With DFT-r2SCAN, we obtain for the (100) surface of Sc3Ni6Al2 [Im-3m] (no spin) a surface energy σ of 1.99 J/m².
Calculations on AuPdMo₄N₂(001) [P2/m, monoclinic] with DFT-r2SCAN yield a work function φ of 4.96 eV.
With PBEsol ΔSCF, scaled to measurement, we obtain for GdNaCs₂H₄F₂ [Imm2, orthorhombic] an estimated E_abs (Ce³⁺, lowest 4f→5d) of 2.81 eV.
With r2SCAN+rVV10, we obtain for Bi₁₅TlO₈F₃₂(100) [P1, triclinic] a surface energy σ of 0.53 J/m².
Calculations on Mg₈SbP₃N₁₂ [Cm, monoclinic] with r2SCAN+rVV10 yield a volume of 11.4 Å³/atom.
Calculations on Gd3Si2O6Cl5 [C2/m] with r2SCAN+U, at the ground state's structure yield an estimated depth of the Ce³⁺ 5d level below the conduction band edge of 0.63 eV.
With DFT-r2SCAN, we obtain for CaPdO2 [P4/mmm] a density ρ of 5.85 g cm⁻³, an energy relative to the most stable decomposition products of 165 meV atom⁻¹ and an E_coh per atom of 4.77 eV/atom.
With DFT-r2SCAN, we obtain for Ta₂MgO₆ [P3̄1m, trigonal] a density ρ of 7.63 g cm⁻³, an energy relative to the most stable decomposition products of 92 meV atom⁻¹ and an E_coh per atom of 6.90 eV/atom.
With DFT-r2SCAN, we obtain for the (0001) surface of CaNi5Pt42 [P-6m2] (remark: on the CaPt3 side of (0001), O next to Ca and Pt, H to Pt) a r2SCAN energy of H₂O fragments coadsorbed on neighboring sites of -0.85 eV.
With DFT-r2SCAN, we obtain for PtRh₆Mg₄As₆ [Im3̄m, cubic] a K0 of 145 GPa.
Calculations on ε-Bi₂O₃(110) with DFT-r2SCAN yield an E_vac − E_VBM of 5.29 eV.
With r2SCAN+U+rVV10, we obtain for V₂MgF₁₂ [P31c, trigonal] a K0 of 22 GPa.